Simulation summary

Calculations on cubic MgPb3O4 [P-43m] with GAM yield a lowest zone-centre optic mode frequency (negative when imaginary) of -108.9 cm^-1.

Calculations on tetragonal GaAl4N2P3 [I-4m2] (-0.8% isotropic strain within the (001) plane) with DFT-r2SCAN yield a cell parameter a of 3.551 Å, a lattice parameter c of 24.83 Å, a theoretical density of 3.168 g/cm3, an avg. NN distance rNN of 2.116 Å, a minimum first-shell distance around Ga of 2.286 Å and a distance from gallium to the furthest atom in its first coordination sphere of 2.286 Å.

Calculations on B1 calcium oxide (+0.8% isotropic strain within the (111) plane) with DFT-HSE06 yield a calculated band-gap energy of 5.23 eV. As measured, unstrained CaO (Fm-3m) has a band gap of 7.0 eV.

Calculations on rhombohedral GeSbSe3 [R-3] (+0.5% uniaxial strain parallel to [1-100]) with rVV10 yield a volume of 27.7 Å³/atom.

With DFT (LDA), we obtain for orthorhombic BaTe3 (barium tritelluride) [Cmcm] (remark: without LO-TO splitting) a top zone-centre optical mode of 171 cm^-1.

With OFR2, we obtain for rhombohedral Hf2IrAl3 [R-3m] a formation energy per atom of -0.74 eV per atom.

Calculations on tetragonal ScPtRhZn [I-4m2] with DFT-r2SCAN (remark: without LO-TO splitting) yield a top zone-centre optical mode of 256 cm^-1.

With PET-OMat-S (machine-learned potential), we obtain for B-V2O5 [C2/c] (+3% biaxial strain in the (010) plane) a volume of 11.1 Å³/atom. Experiment gives unstrained V2O5 (Pmmn) a volume of 12.80 Å³/atom (292 K, diffraction).

Calculations on ZnSiAsSb [Cc] with DFT-r2SCAN yield a directionally averaged hole effective mass (harmonic mean) of 0.150 mₑ.

With HSE12, we obtain for tetragonal AuAlSiSe4 [I-4] a θD from elastic constants of 237.1 K.

With DFT-PBEsol, we obtain for tetragonal TiRuNiAl [P4mm] a formation energy per atom of -0.67 eV per atom.

Calculations on rhombohedral PbSc2S4 [R-3m] with DFT (LDA) yield a calculated band-gap energy of 0.85 eV.

With WC, we obtain for orthorhombic TiMo2Co [Imm2] a calculated band-gap energy of 0.00 eV.

Calculations on PtCu2 [Fm-3m] (on the lattice of PtAl2) with MACE-MPA-0 (machine-learned potential) yield a lowest zone-centre optic mode frequency (negative when imaginary) of 127.1 cm^-1.

With DFT-r2SCAN, we obtain for ScAlN2 [P-4m2] (-1% biaxial strain in the (001) plane) a cell parameter a of 3.229 Å, a lattice parameter c of 4.717 Å, a theoretical density of 3.375 g/cm3, an avg. NN distance rNN of 1.964 Å, a minimum first-shell distance around Sc of 2.079 Å and a distance from scandium to the furthest atom in its first coordination sphere of 2.079 Å.

With HSE06+D3, we obtain for orthorhombic antimony selenide [Pnma] (+1% uniaxial strain parallel to [001]) a calculated minimum direct band gap of 1.526 eV, an energy relative to the unstrained structure of 0.270 meV per atom and a σ (uniaxial, tension positive) of 0.304 GPa. As measured, unstrained Sb2Se3 (Pnma) has a smallest direct gap of 1.22 eV.

Calculations on cubic GaB3N4 [P-43m] with WC yield a CBM effective mass of 0.50 mₑ.

Calculations on trigonal In3GaAl2N6 [P3m1] (+2.4% isotropic strain within the (0001) plane) with DFT-PBEsol (remark: without LO-TO splitting) yield a top zone-centre optical mode of 760 cm^-1.

With DFT-HSE06, we obtain for orthorhombic PbTe2 [Pnnm] a volume of 39.4 Å³/atom.

With DFT (LDA), we obtain for Mg2CdZnSe4 [P-4m2] a calculated band-gap energy of 1.37 eV.

With DFT-r2SCAN, we obtain for niobium germanium carbide MAX phase [P6_3/mmc] a theoretical density of 7.818 g/cm3, an avg. NN distance rNN of 2.338 Å, a cell parameter a of 3.261 Å, a lattice parameter c of 12.47 Å and a ⟨dNN⟩ (Ge site, 12-fold coordination) of 2.989 Å. In experiments on it, the density is 7.7 g/cm³ (theoretical density from lattice parameters) and a = 3.232, c = 12.591 Å (293 K, powder XRD).

Calculations on monoclinic HgTlInSnI4 [Cm] with DFT-PBEsol yield a CBM effective mass of 0.26 mₑ.

Calculations on tetragonal In2GaAlSb4 [P-4m2] with DFT-r2SCAN yield a CBM effective mass of 0.03 mₑ.

With DFT-PBEsol, we obtain for cubic BaPbNb2O6 [Fm-3m] (under 7.5 GPa) a lowest zone-centre optic mode frequency (negative when imaginary) of 47.66 cm^-1.

With DFT-PBEsol, we obtain for orthorhombic InAlAsSb [Pmmn] a cell parameter a of 4.881 Å, a unit-cell parameter b of 5.643 Å, a lattice parameter c of 6.511 Å, a theoretical density of 6.268 g/cm3 and an avg. NN distance rNN of 2.811 Å.

Calculations on tetragonal SrPbCl4 [P4/mmm] with DFT-r2SCAN yield a CBM effective mass of 0.45 mₑ.

Calculations on monoclinic BaSrTiTe4 [P2_1/m] with DFT-HSE06 yield a highest Γ-point phonon frequency of the simulation cell of 321.9 cm^-1.

Calculations on monoclinic Zn3SO2 [Pm] with MACE-MPA-0 (machine-learned potential) yield a formation energy per atom of -1.23 eV per atom.

Calculations on monoclinic Rb2TeSOF4 [Cm] with DFT-r2SCAN yield a static k value of 7.3.

Calculations on monoclinic CuScO2 (copper scandium oxide) [C2/m] with DFT-PBEsol yield a highest Γ-point phonon frequency of the simulation cell of 692.3 cm^-1.

Calculations on rutile TiO2 [P42/mnm] with DFT-r2SCAN (remark: doubtful) yield a lowest zone-centre optic mode frequency (negative when imaginary) of 76.77 cm^-1.

With vdW-DF-C09, we obtain for rhombohedral Zr3Mg2 [R-3m] (in the Ti3Mg2 lattice) a density of states N(E) averaged over approximately EF ± 0.2 eV of 1.104 states/eV per atom.